DFT results

| compound | symmetry | case | functional | remark | result | experiment |
|---|---|---|---|---|---|---|
| LaTi3 | P-6m2 | - | HSEsol | - | volume 20.1 Å³/atom | - |
| K2Li2STe | P4mm | - | PET-OMAD-S (machine-learned potential) | - | maximum zone-centre phonon frequency ω<sub>max</sub> of the modelled cell 397.1 cm⁻¹ | - |
| tetragonal AgIn<sub>3</sub>P<sub>2</sub>Se<sub>2</sub> | P-4m2, #115 | - | MACE-MPA-0 (machine-learned potential) | without LO-TO splitting | highest phonon wavenumber at q = 0 (without LO–TO splitting) 312 cm⁻¹ | - |
| cubic Hf<sub>3</sub>Si | Pm-3m, #221 | - | PBEsol | - | mean Fermi velocity ⟨v<sub>F</sub>⟩ 3.644 10⁵ m/s; Drude ħω_p (rms average over x, y and z) 4.580 eV; direction-averaged ρλ 11.16 10⁻¹⁶ Ω m² | - |
| B19 MoRh | - | +3% [100]/[001] shear strain | PBEsol | - | computed VBM–CBM gap 0.00 eV | unstrained MoRh (phase not stated): band gap 0 eV (a metal, no gap) |
| tetragonal ZrTaTi<sub>2</sub>Ge<sub>2</sub> | P4mm, #99 | - | r²SCAN | - | formation enthalpy -0.64 eV/atom | - |
| CsRbS | P42/mmc | - | GAM | - | m<sub>h</sub>* (harmonic average over directions) 2.400 m0; isotropic shear modulus μ (Hill approximation) 4.47 GPa; modulus of elasticity (Hill average) 12.17 GPa; second-order elastic constant C<sub>11</sub> 22.08 GPa; second-order elastic constant C<sub>12</sub> 13.12 GPa | - |
| NaGeAs | R3m | - | SCAN | - | volume 23.3 Å³/atom | - |
| monoclinic Pt<sub>4</sub>Si<sub>3</sub>Ge | Pm, #6 | - | PBEsol | - | B<sub>0</sub> 186 GPa | - |
| orthorhombic MgCdZn<sub>4</sub>S<sub>6</sub> | Pmm2, #25 | - | DD-RSH-CAM | - | computed min. direct gap 3.768 eV | - |
| In4AlP4Sb | Imm2 | - | r²SCAN | - | effective mass of electrons 0.09 m0 | - |
| Li4Cl3Br | Pm-3m | +1.2% biaxial strain in the (001) plane | HSE06+BSE | - | lowest direct exciton binding energy 0.680 eV; energy of the lowest optically active exciton 6.514 eV; BSE refractive index at 589 nm 1.891 | - |
| RhAs2 | P21/c | - | r²SCAN | - | average nearest-neighbor distance at the 6-coordinate Rh site 2.469 Å | - |
| rhombohedral InGa<sub>6</sub>P<sub>7</sub> | R3m, #160 | external pressure of 4 GPa | r²SCAN | without LO-TO splitting | highest phonon wavenumber at q = 0 (without LO–TO splitting) 412 cm⁻¹ | - |
| monoclinic Rb<sub>4</sub>AuBr<sub>2</sub>Cl | P2/m, #10 | - | PET-OMAD-S (machine-learned potential) | - | lowest optical phonon frequency at Γ (imaginary shown as negative) 28.99 cm⁻¹ | - |
| L12 AuNi<sub>3</sub> | - | - | PET-OMat-S (machine-learned potential) | - | volume 12.6 Å³/atom | - |
| AuNi2Sn | P4/mmm | - | HSE12+SOC | - | volume 14.2 Å³/atom | - |
| orthorhombic La<sub>3</sub>CuGe<sub>3</sub> | Imm2, #44 | -3% biaxial (001) strain at constant perpendicular cell length | MACE-MPA-0 (machine-learned potential) | without LO-TO splitting | highest phonon wavenumber at q = 0 (without LO–TO splitting) 228 cm⁻¹ | - |
| BaSr2Lu4O9 | R3 | - | PBEsol | - | polycrystalline transverse sound velocity 2.703 km s⁻¹; Debye characteristic temperature from elastic data 362.1 K | - |
| Cd2YSbO6 | R3 | on the lattice of Cd2YBiO6 | G0W0+BSE | - | BSE refractive index at 589 nm 2.130 | - |
| trigonal InAl<sub>3</sub>Sb<sub>4</sub> | P3m1, #156 | (11-20) in-plane biaxial strain of +3% | HSE06 | - | out-of-plane strain normal to (11-20) -1.610 % | - |
| Si3GeC6 | Cm | -1.5% biaxial strain in the (100) plane | OFR2 | - | energy difference ΔE with respect to the unstrained lattice 7.516 meV per atom; ⟨σ<sub>∥</sub>⟩ (tension positive) -7.438 GPa | - |
| B2 CoFe | - | - | TM | - | net magnetization 2.28 μ_B/atom | saturation moment per atom 2.42 μB (magnetization) |
| monoclinic HfZrSe<sub>2</sub>Te<sub>2</sub> | C2/m, #12 | (100) in-plane biaxial strain of -2.4% | HSE06+D3(BJ) | - | near-Fermi-level density of states (DOS, window half-width ≈ 0.2 eV) 0.129 states/eV per atom; energy difference ΔE with respect to the unstrained lattice 11.04 meV per atom; ⟨σ<sub>∥</sub>⟩ (tension positive) -2.745 GPa | - |
| CuAlF5 | Immm | - | MACE-MPA-0 (machine-learned potential) | without LO-TO splitting | highest phonon wavenumber at q = 0 (without LO–TO splitting) 657 cm⁻¹ | - |
| hexagonal SrCu<sub>2</sub> | P6/mmm, #191 | in the SrZn<sub>2</sub> lattice | PBEsol | - | near-Fermi-level density of states (DOS, window half-width ≈ 0.2 eV) 0.386 states/eV per atom; mean Fermi velocity ⟨v<sub>F</sub>⟩ 7.036 10⁵ m/s; Drude ħω_p (rms average over x, y and z) 5.004 eV; ω<sub>p</sub> (basal plane) 5.396 eV; free-carrier plasma energy in the c direction 4.109 eV; direction-averaged ρλ 15.45 10⁻¹⁶ Ω m² | - |
| tetragonal Cu<sub>2</sub>ZnHfS<sub>4</sub> | I-42m, #121 | (001) in-plane biaxial strain of +1.6% | PBEsol+U | - | volume 19.2 Å³/atom | - |
| orthorhombic La<sub>2</sub>AlSi<sub>2</sub> | Immm, #71 | - | HSE06 | - | formation enthalpy -0.73 eV/atom | - |
| Sn3Pt2S8Se2 | P3m1 | -1% uniaxial strain along [11-20] | r2SCAN+D3(BJ) | - | average strain perpendicular to the loading direction 0.328 % | - |
| monoclinic LuSc<sub>3</sub>C<sub>2</sub>Cl<sub>4</sub> | Pm, #6 | - | rVV10 | doubtful: it relaxed to a cell whose proportions differ from the given one's by over 8% | m<sub>h</sub>* (harmonic average over directions) 0.950 m0; isotropic shear modulus μ (Hill approximation) 28.07 GPa; modulus of elasticity (Hill average) 70.67 GPa; maximum zone-centre phonon frequency ω<sub>max</sub> of the modelled cell 571.1 cm⁻¹; excess enthalpy over a mechanical mixture of R-3m Lu<sub>2</sub>CCl<sub>2</sub> and R-3m Sc<sub>2</sub>CCl<sub>2</sub> 6.714 meV per atom; Poisson's ratio (Voigt–Reuss–Hill average) 0.259 | - |
| Hf3NbCN3 | Pm-3m | - | r2SCAN+SOC | - | volume 11.6 Å³/atom | - |
| KPS2 | P-3m1 | - | PET-OMat-S+D3(BJ) (machine-learned potential) | - | volume 20.9 Å³/atom | - |